DFT results

Ba3UAgS6 (R-3c) by HSEsol → largest spin moment on one atom 1.211 μB
copper antimony disulfide(1 1 0) (C2/c), 4.9 Å thick by SOGGA → calculated smallest direct gap 0.716 eV [experiment: bulk CuSbS2 (Pnma): smallest direct gap 1.45 eV (powder, diffuse reflectance)]